Computed values

* AgZnF₇ (silver zinc fluoride) (space group Imma, orthorhombic): r²SCAN+rVV10 formation energy per atom -1.42 eV per atom
* MnP-type platinum silicide: r²SCAN+rVV10 formation energy per atom -0.69 eV per atom; vs lab value: formation enthalpy = -120 kJ/mol (298.15 K)
* MnV₂O₃ (manganese vanadium oxide) (space group C2/m, monoclinic): r²SCAN formation energy per atom -2.13 eV per atom
* Al₂KPSe₂ (space group P4̄m2, tetragonal): r²SCAN formation energy per atom -1.10 eV per atom